DFT results

Formula; Symmetry; System; Theory; Volume [Å³ per atom]; measured
PtNiSi2; Pmn21; +3% uniaxial strain along [010]; CHGNet 0.3.0 (machine-learned potential); 13.9; -
β-silver telluride; -; -; r²SCAN; 23.0; volume 22.56 Å³/atom (297 K, diffraction)